NiCu2Sn (space group Amm2) was studied in HSE06 hybrid DFT, where its cell volume per atom equals 13.7 Å^3/atom. Measurements on NiCu2Sn (Fm-3m) find a volume of 13.26 Å³/atom (diffraction). Within DFT (PBEsol), NaInF2Cl2 (space group P4/mmm) is found to have a wavenumber of the lowest-lying optical phonon at the Brillouin zone centre (negative if imaginary) of -61.34 cm⁻¹, a mean clamped-ion dielectric constant of 2.590, a strong-absorption onset (α = 10 μm⁻¹) of 4.437 eV, a spectral reflectance at 589 nm of 6.833 %, an index of refraction at 589 nm of 1.708 and an Im(ñ) at 589 nm of 0.000.